Crystal & Space group & Case & Functional & Remark & Result & measured \\
\hline
Mn$_3$NiF$_8$ & P2/m & - & DFT-PBEsol & - & computed max. energy gap near E$_F$ 0.703 eV; computed HOMO-LUMO energy gap ΔE$_{HL}$ 0.703 eV & - \\
FeB-type TiSi & Pnma & - & DFT (LDA) & - & DOS within ~0.2 eV of E$_F$ 0.302 states/eV per atom & - \\
scheelite HfGeO$_4$ & - & neutral hafnium vacancy (V$_\text{Hf}$), 24-atom supercell, elemental reference states & PET-OMat-S (machine-learned potential) & - & defect formation enthalpy ΔH$_f$ 16.67 eV & - \\
Sc$_4$AlInN$_6$ & C2/m & - & PET-OMat-S (machine-learned potential) & - & incompressibility 193 GPa & - \\
GeSb$_2$Se$_4$ & R3m & atomically thin sheet, layer number N = 1 & vdW-DF-cx & - & heat of formation -0.21 eV atom⁻¹ & - \\
zinc-blende CuCl & F-43m & (110) surface, 11.2 Å film & DFT-r2SCAN & - & surface energy per unit area -0.03 J m⁻² & - \\
1T-HfSe$_2$ & - & - & PBE0@PBE & - & computed energy band gap 1.64 eV & band gap = 1.13 eV (1T octahedral layered) \\
AgCuSnSe$_3$ & Cm & - & DFT-PBE & doubtful: it includes the strain energy of another functional's geometry & heat of formation -0.25 eV atom⁻¹ & - \\
TaN & P-62m & neutral tantalum vacancy (V$_\text{Ta}$) (6-fold site), calculated in a cell of 36 atoms & DFT-PBE & - & mean radial displacement of the defect's first coordination shell (positive outward) 0.064 Å; maximum host-atom displacement 0.108 Å & - \\
Ta$_3$Nb$_3$P$_4$N$_2$ & C2 & - & LAK & doubtful: it includes the strain energy of another functional's geometry & TaNbP$_2$–TaNbN$_2$ mixing energy (C2 endmembers as reference) 256.2 meV atom⁻¹ & - \\
Sr2NCl & R-3m & In substituting for Sr, 1 in 14 & PET-OMat-S (machine-learned potential) & - & substitution energy 1.90 eV & - \\
ZrN(10-10) slab & P6$_3$/mmc & 5.5 Å thick film & WC & doubtful & DOS within ~0.2 eV of E$_F$ 0.420 states/eV per atom & - \\